Relaxed structures from a DFT study of Ba on Ti's site in SrTiO3 (Pm-3m)

They can include metastable forms and reference structures, such as a clean host or a free molecule. Learned potentials proposed many of the starting structures, and made any amorphous part.

A periodic cell (BaO36Sr12Ti11, charge -1, net moment 1 μB), relaxed in HSE06:
60
Lattice="3.9067 7.8133 3.9067 3.9067 3.9067 -7.8133 -3.9067 7.8133 -3.9067" pbc="T T T"
Ti 1.88 9.652 -9.791
O 0.109 10.227 -9.663
Ba 1.779 13.206 -9.538
Sr 3.903 7.848 -7.807
O 2.048 9.668 -7.834
Sr 3.839 15.611 -7.8
Sr -0.022 7.815 -7.697
Sr -0.212 11.6 -7.591
O 1.664 14.254 -7.47
O 3.56 5.804 -6.473
O 1.856 11.782 -6.064
O 3.879 13.556 -6.128
O 5.697 7.931 -5.994
O 0.025 9.716 -6.014
Ti 1.901 5.807 -5.872
Ti 1.935 9.774 -5.911
O 5.659 15.609 -5.932
O 2.011 7.867 -5.821
Ti -2.042 9.747 -5.802
O 3.896 9.919 -5.773
Ti 5.785 13.645 -5.806
Ti 1.977 13.67 -5.824
O -0.063 6.055 -5.681
O -0.012 13.722 -5.585
O 2.24 15.767 -5.572
O -1.691 9.665 -4.067
Sr 0.132 7.88 -4.037
O 5.432 13.713 -3.994
O 1.847 2.127 -3.899
O 2.191 5.83 -3.937
Sr 3.788 7.97 -3.947
O 5.997 9.721 -3.891
O 1.89 9.873 -3.946
Sr 3.872 11.681 -3.898
O 2.107 13.594 -3.874
Sr -0.043 11.656 -3.849
O 0.067 5.507 -2.094
O 1.899 7.804 -2.053
O 3.988 9.616 -2.065
O -0.01 13.572 -2.084
O 1.797 15.635 -2.069
O -0.957 7.282 -1.992
O 5.621 11.759 -1.994
O 2.04 3.932 -1.867
Ti 2.053 5.888 -1.922
Ti 5.825 9.748 -1.914
Ti 1.941 9.789 -1.9
O 2.184 11.738 -1.917
Ti 1.967 13.646 -1.949
O -0.044 2.074 -1.776
O 0.194 10.014 -1.798
O 1.832 5.978 -0.015
Sr 3.918 7.817 0.02
O 2.16 9.704 -0.015
Sr 3.878 11.674 -0.026
O 1.743 13.665 -0.017
Sr 0.169 7.727 0.128
Ti 1.955 5.777 1.948
O 2.042 7.852 1.984
Sr 3.799 7.709 3.752

A periodic cell (BaO36Sr12Ti11, charge -2), relaxed in HSE06:
60
Lattice="3.9067 7.8133 3.9067 3.9067 3.9067 -7.8133 -3.9067 7.8133 -3.9067" pbc="T T T"
O 1.185 11.309 -9.777
O 2.141 9.82 -7.789
Sr -0.093 11.735 -7.767
Sr 3.979 11.63 -7.66
O 1.696 13.507 -7.648
O 3.761 6.109 -6.065
O 0.019 9.876 -6.133
O 1.81 7.863 -5.954
O 3.903 13.793 -6.01
Ti 2.025 5.805 -5.936
Ti 5.847 9.716 -5.85
Ti -1.972 9.763 -5.896
Ti 1.901 9.758 -5.914
O 5.76 11.747 -5.902
Ti 1.991 13.671 -5.912
O 1.677 15.57 -5.948
O 2.094 3.888 -5.773
O -0.023 5.803 -5.77
O 3.901 9.687 -5.703
O 2.073 11.704 -5.678
O -0.081 13.476 -5.694
O 3.793 17.092 -5.746
O -1.816 7.888 -5.604
O -1.722 10.475 -4.302
Sr 0.216 7.63 -4.106
O 2.063 6.02 -3.952
Sr 3.959 7.748 -3.991
Sr 7.685 11.615 -4.005
O 1.673 9.682 -3.865
O 5.977 9.87 -3.888
Sr 3.942 11.704 -3.925
Sr 0.167 11.861 -3.89
O 5.671 13.573 -3.906
O 2.037 13.82 -3.853
Sr 3.934 15.538 -3.888
O 1.659 4.047 -2.32
Ba -1.673 9.441 -2.239
O -0.082 6.227 -2.055
O 3.944 9.919 -2.137
O 0.023 13.842 -2.06
Ti -1.955 5.816 -1.964
Ti 1.969 5.825 -1.982
Ti 2.04 9.685 -1.986
Ti 5.889 9.682 -1.951
O 1.918 11.768 -2.041
O -1.785 3.86 -1.853
O 2.19 7.815 -1.937
Ti 1.972 13.648 -1.95
O -1.77 11.874 -1.773
O 0.033 1.807 -1.675
O 0.408 9.702 -1.274
Sr 3.908 11.714 -0.148
Sr 0.012 3.92 -0.044
O 1.79 5.802 -0.017
Sr 3.923 7.763 -0.035
O 5.683 9.661 -0.035
Sr 0.035 11.742 0.007
O 1.863 13.529 0.006
O 2.409 9.799 0.102
Ti 2.044 9.764 1.899

A periodic cell (BaO36Sr12Ti11, charge -1, net moment 1 μB), relaxed in HSE06 with forces of up to 0.12 eV/Å left:
60
Lattice="3.9067 7.8133 3.9067 3.9067 3.9067 -7.8133 -3.9067 7.8133 -3.9067" pbc="T T T"
O 1.309 11.379 -9.824
O 2.113 15.785 -9.571
O 2.107 9.798 -7.775
Sr -0.057 11.72 -7.809
Sr 3.948 15.728 -7.736
Sr 3.94 11.549 -7.585
O 1.701 13.488 -7.629
O 3.806 6.038 -6.051
O -0.021 9.874 -6.136
O 1.721 15.594 -5.965
Ti 2.063 5.809 -5.891
O 1.811 7.842 -5.926
Ti -1.956 9.747 -5.928
Ti 1.901 9.749 -5.896
O 5.73 11.758 -5.908
Ti 1.982 13.684 -5.889
O 3.892 13.79 -5.943
O 2.082 3.893 -5.801
Ti 5.877 9.732 -5.812
O -1.837 7.864 -5.719
O 3.863 9.685 -5.664
O 2.043 11.681 -5.664
O -0.081 13.525 -5.707
O 3.813 17.188 -5.712
O -1.857 10.3 -4.253
Sr 0.139 7.573 -4.137
O 2.031 5.975 -3.966
Sr 3.982 7.705 -3.99
Sr 0.078 11.847 -3.964
O 6.015 9.903 -3.893
Sr 3.953 11.753 -3.925
O 5.735 13.609 -3.932
O 1.996 13.803 -3.876
Sr 3.919 15.552 -3.877
O 1.495 9.672 -3.829
O 1.723 4.028 -2.261
O 3.916 9.913 -2.22
Ba -1.47 9.491 -2.127
Ti 2.1 9.687 -2.055
O 1.855 11.745 -2.086
O 0.002 13.841 -2.055
Ti -1.932 5.835 -1.963
Ti 1.968 5.833 -1.964
O -0.064 6.183 -2.036
O 2.173 7.818 -1.989
Ti 5.915 9.712 -1.953
Ti 1.955 13.614 -1.986
O -1.817 3.869 -1.895
O 3.875 13.576 -1.922
O 0.552 9.692 -0.959
O 5.64 9.698 -0.078
Sr 3.925 11.725 -0.107
Sr 0.018 3.89 -0.019
O 1.794 5.797 -0.006
Sr 3.918 7.764 -0.023
O 2.353 9.81 0.016
O 1.893 13.547 -0.012
Ti 2.001 9.768 1.995
O 3.887 9.626 2.057
Sr 3.845 7.777 3.813

A periodic cell (BaO36Sr12Ti11), relaxed in DD-RSH-CAM with forces of up to 0.19 eV/Å left:
60
Lattice="3.9067 7.8133 3.9067 3.9067 3.9067 -7.8133 -3.9067 7.8133 -3.9067" pbc="T T T"
O 1.556 11.458 -9.835
Sr 0.015 11.734 -7.857
O 2.07 9.749 -7.783
Sr 3.926 15.817 -7.691
Sr 3.9 11.481 -7.566
O 1.763 13.528 -7.625
O -0.054 9.868 -6.123
Ti -1.939 9.727 -5.962
Ti 2.064 5.82 -5.852
O 3.803 5.997 -5.946
O -1.859 7.821 -5.878
O 1.784 7.816 -5.897
Ti 1.911 9.727 -5.904
O 5.701 11.77 -5.911
Ti 1.997 13.699 -5.875
O 3.885 13.778 -5.87
O 1.793 15.624 -5.94
O 2.051 3.903 -5.823
O 5.937 8.006 -5.755
O 3.817 9.705 -5.686
O 1.994 11.672 -5.726
Ti 5.895 13.68 -5.744
O 3.838 17.325 -5.73
O -2.007 9.953 -4.204
Sr 0.055 7.559 -4.149
Sr 0.029 11.838 -4.089
Sr 4.019 7.684 -3.994
Sr -3.854 7.846 -3.953
Sr 3.966 11.781 -3.951
Sr 0.044 3.922 -3.929
O 1.953 5.921 -3.945
O 1.471 9.684 -3.875
O 6.012 9.906 -3.905
O 5.811 13.633 -3.921
O 1.938 13.722 -3.898
Sr 3.909 15.585 -3.896
O 3.896 9.891 -2.259
Ti 2.127 9.717 -2.172
O 1.816 3.989 -2.116
O 1.77 11.692 -2.098
Ti -1.902 5.835 -1.963
Ti 1.968 5.851 -1.965
O -0.041 6.043 -2.032
O 2.068 7.856 -2.02
Ba -1.27 9.62 -2.014
Ti 5.929 9.764 -1.956
O 3.842 13.539 -1.954
Ti 1.95 13.591 -2.015
O -0.01 13.845 -2.028
O -1.879 3.865 -1.938
O 3.827 5.8 -1.852
O 0.828 9.714 -0.673
O 2.099 9.809 -0.061
O 5.631 9.75 -0.111
Sr 0.091 3.868 0.041
O 1.825 5.857 -0.017
Sr 3.924 7.764 -0.022
O 1.899 13.564 -0.035
O 3.828 9.654 1.867
Ti 2.021 5.879 2.008

A periodic cell (BaO36Sr12Ti11, charge -1, net moment 1 μB), relaxed in DD-RSH-CAM:
60
Lattice="3.9067 7.8133 3.9067 3.9067 3.9067 -7.8133 -3.9067 7.8133 -3.9067" pbc="T T T"
Ti 1.88 9.645 -9.788
O 0.105 10.2 -9.667
Ba 1.798 13.224 -9.555
Sr 3.904 7.836 -7.796
O 2.042 9.66 -7.831
Sr 3.833 15.608 -7.801
Sr -0.027 7.81 -7.704
Sr -0.208 11.603 -7.598
O 1.67 14.223 -7.462
O 3.552 5.803 -6.437
O 3.88 13.558 -6.109
O 5.708 7.954 -5.988
O 0.027 9.72 -6.019
O 1.859 11.777 -6.044
Ti 1.889 5.811 -5.872
Ti 1.936 9.773 -5.911
O 5.665 15.602 -5.933
O 2.002 7.868 -5.816
Ti -2.038 9.75 -5.818
O 3.895 9.916 -5.784
Ti 1.974 13.667 -5.815
Ti 5.786 13.652 -5.813
O -0.069 6.053 -5.688
O -0.013 13.717 -5.59
O 2.219 15.77 -5.58
O -1.699 9.68 -4.088
Sr 0.131 7.881 -4.033
O 5.45 13.712 -3.993
O 1.851 2.127 -3.906
O 2.169 5.833 -3.931
Sr 3.797 7.962 -3.946
O 5.99 9.731 -3.892
O 1.899 9.861 -3.949
Sr 3.87 11.685 -3.901
O 2.097 13.6 -3.868
Sr -0.041 11.656 -3.848
O 0.066 5.5 -2.078
O 3.989 9.626 -2.063
O -0.01 13.586 -2.075
O 1.803 15.637 -2.065
O -0.975 7.266 -1.99
O 1.91 7.801 -2.047
O 5.622 11.759 -1.989
O 2.039 3.936 -1.879
Ti 2.061 5.887 -1.923
Ti 1.956 9.79 -1.905
Ti 5.825 9.755 -1.918
O 2.181 11.741 -1.923
Ti 1.961 13.648 -1.945
O -0.042 2.068 -1.787
O 0.215 10.011 -1.809
O 1.838 5.981 -0.018
Sr 3.919 7.818 0.021
O 2.154 9.706 -0.015
Sr 3.877 11.676 -0.029
O 1.748 13.654 -0.016
Sr 0.169 7.727 0.124
Ti 1.955 5.796 1.946
O 2.037 7.856 1.983
Sr 3.793 7.716 3.755

A periodic cell (BaO36Sr12Ti11, charge -2), relaxed in DD-RSH-CAM with forces of up to 0.13 eV/Å left:
60
Lattice="3.9067 7.8133 3.9067 3.9067 3.9067 -7.8133 -3.9067 7.8133 -3.9067" pbc="T T T"
O 1.22 11.302 -9.782
O 2.123 15.806 -9.589
O 2.136 9.806 -7.789
Sr -0.088 11.735 -7.774
Sr 3.98 11.631 -7.665
O 1.696 13.521 -7.623
O 3.733 6.109 -6.054
O 0.024 9.875 -6.132
O 3.902 13.785 -6.002
Ti 2.004 5.812 -5.932
O 1.8 7.864 -5.946
Ti 5.848 9.734 -5.85
Ti -1.965 9.762 -5.908
Ti 1.904 9.757 -5.915
O 5.764 11.75 -5.901
Ti 1.986 13.671 -5.893
O 1.69 15.575 -5.939
O 2.085 3.892 -5.777
O -0.028 5.806 -5.767
O 3.794 17.103 -5.759
O 3.901 9.698 -5.716
O 2.064 11.702 -5.688
O -0.081 13.487 -5.691
O -1.817 7.883 -5.631
O -1.72 10.435 -4.306
Sr 0.209 7.637 -4.098
Sr 3.954 7.751 -3.987
Sr 7.69 11.616 -3.998
O 2.051 6.018 -3.948
O 1.701 9.684 -3.869
O 5.97 9.878 -3.888
Sr 3.936 11.702 -3.925
Sr 0.159 11.853 -3.898
O 5.676 13.574 -3.906
O 2.034 13.807 -3.85
Sr 3.932 15.543 -3.894
O 1.684 4.045 -2.311
Ba -1.697 9.465 -2.215
O -0.078 6.195 -2.054
O 3.95 9.91 -2.124
O 0.024 13.839 -2.052
Ti -1.954 5.803 -1.964
Ti 1.969 5.831 -1.983
Ti 2.048 9.688 -1.986
Ti 5.889 9.685 -1.955
O 1.924 11.768 -2.043
O -1.791 3.853 -1.854
O 2.186 7.814 -1.939
Ti 1.968 13.647 -1.945
O 0.034 1.81 -1.693
O 0.413 9.698 -1.307
Sr 3.914 11.71 -0.136
Sr 0.021 3.917 -0.048
O 1.796 5.811 -0.018
Sr 3.925 7.767 -0.034
O 5.695 9.67 -0.041
Sr 0.035 11.733 0.006
O 1.867 13.523 0.002
O 2.395 9.798 0.103
Ti 2.044 9.763 1.905

A periodic cell (BaO36Sr12Ti11, charge -1, net moment 1 μB), relaxed in DD-RSH-CAM:
60
Lattice="3.9067 7.8133 3.9067 3.9067 3.9067 -7.8133 -3.9067 7.8133 -3.9067" pbc="T T T"
O 1.356 11.374 -9.825
O 2.091 15.807 -9.583
O 2.103 9.792 -7.778
Sr -0.05 11.721 -7.817
Sr 3.943 15.721 -7.735
Sr 3.946 11.552 -7.589
O 1.695 13.505 -7.609
O -0.015 9.87 -6.133
O 3.779 6.035 -6.041
O 1.737 15.599 -5.952
Ti 2.044 5.813 -5.888
O 1.805 7.845 -5.92
Ti -1.952 9.743 -5.935
Ti 1.904 9.747 -5.908
O 5.736 11.761 -5.907
Ti 1.981 13.681 -5.879
O 3.888 13.778 -5.934
O 2.069 3.899 -5.8
Ti 5.882 9.746 -5.812
Ti 5.906 13.671 -5.806
O -1.844 7.861 -5.74
O 3.861 9.701 -5.678
O 2.031 11.68 -5.679
O -0.08 13.54 -5.702
O 3.81 17.208 -5.727
O -1.855 10.258 -4.256
Sr 0.134 7.583 -4.135
O 2.017 5.975 -3.963
Sr 3.982 7.707 -3.99
Sr 0.074 11.837 -3.984
O 6.006 9.908 -3.893
Sr 3.947 11.745 -3.927
O 5.736 13.607 -3.931
O 1.99 13.789 -3.875
Sr 3.914 15.558 -3.886
O 1.526 9.675 -3.832
O 1.748 4.027 -2.248
O 3.919 9.903 -2.204
Ba -1.493 9.52 -2.098
Ti 2.104 9.685 -2.059
O 1.865 11.745 -2.092
Ti -1.927 5.822 -1.97
Ti 1.974 5.836 -1.966
O -0.059 6.142 -2.042
O 2.163 7.817 -1.991
Ti 5.908 9.714 -1.955
Ti 1.956 13.606 -1.986
O 0.005 13.836 -2.044
O -1.839 3.86 -1.891
O 3.871 13.587 -1.919
O 0.568 9.694 -0.976
O 5.649 9.709 -0.08
Sr 3.933 11.731 -0.096
Sr 0.035 3.89 -0.015
O 1.8 5.81 -0.009
Sr 3.922 7.758 -0.019
O 2.345 9.807 0.016
O 1.892 13.538 -0.017
O 3.882 9.637 2.05
Sr 3.855 7.774 3.826

A periodic cell (BaO36Sr12Ti11, charge -1, atomic moments summing to 0.9 μB), relaxed in r2SCAN:
60
Lattice="3.9067 7.8133 3.9067 3.9067 3.9067 -7.8133 -3.9067 7.8133 -3.9067" pbc="T T T"
O 1.285 11.394 -9.821
O 2.117 15.76 -9.569
O 2.104 9.803 -7.774
Sr -0.058 11.724 -7.805
O 1.707 13.481 -7.652
Sr 3.932 15.733 -7.739
Sr 3.928 11.546 -7.589
O 3.832 6.03 -6.056
O -0.025 9.868 -6.135
O 1.719 15.597 -5.974
Ti 2.062 5.809 -5.895
O 1.82 7.833 -5.931
Ti 1.903 9.749 -5.879
Ti -1.961 9.756 -5.938
O 5.728 11.748 -5.917
Ti 1.977 13.678 -5.888
O 3.899 13.795 -5.949
O 2.085 3.888 -5.795
Ti 5.875 9.732 -5.822
O -1.837 7.856 -5.711
O 3.86 9.682 -5.65
O 2.044 11.688 -5.658
O -0.073 13.531 -5.709
O 3.825 17.183 -5.7
O -1.865 10.318 -4.24
Sr 0.138 7.569 -4.139
O 2.039 5.976 -3.961
Sr 3.988 7.695 -3.997
Sr 0.068 11.854 -3.955
O 6.024 9.905 -3.897
Sr 3.955 11.761 -3.927
O 5.741 13.603 -3.932
O 2.007 13.81 -3.88
Sr 3.923 15.546 -3.875
O 1.476 9.671 -3.835
O 1.72 4.015 -2.267
O 3.922 9.916 -2.234
Ba -1.439 9.471 -2.136
O 1.851 11.737 -2.086
O 0.001 13.838 -2.062
Ti -1.944 5.829 -1.953
Ti 1.957 5.842 -1.965
O -0.06 6.198 -2.034
O 2.168 7.82 -1.98
Ti 2.094 9.706 -2.049
Ti 5.907 9.716 -1.958
Ti 1.954 13.628 -1.978
O -1.808 3.872 -1.892
O 3.884 13.567 -1.924
O 0.545 9.7 -0.934
O 5.627 9.691 -0.076
Sr 3.922 11.737 -0.108
Sr 0.012 3.892 -0.016
O 1.79 5.785 -0.004
Sr 3.918 7.763 -0.028
O 2.38 9.812 0.02
O 1.893 13.551 -0.009
Ti 1.992 9.766 1.971
O 3.892 9.618 2.064
Sr 3.844 7.791 3.813
